Benchmark for RbErO2 (R-3m)

Volume
- calculated, MACE-MPA-0+D3(BJ) (machine-learned potential): 16.73 Å³/atom
- calculated, r2SCAN+rVV10: 16.4 Å³/atom
- calculated, r2SCAN0: 16.39 Å³/atom
- calculated, DFT-r2SCAN: 16.6 Å³/atom
- calculated, DFT-PBEsol: 16.45 Å³/atom
- lab: 16.66 Å³/atom (diffraction)

Lattice constant a
- calculated, DFT-PBEsol: 3.442 Å
- lab: 3.45 Å (diffraction)

Lattice constant c
- calculated, DFT-PBEsol: 19.23 Å
- lab: 19.4 Å (α-NaFeO2 type)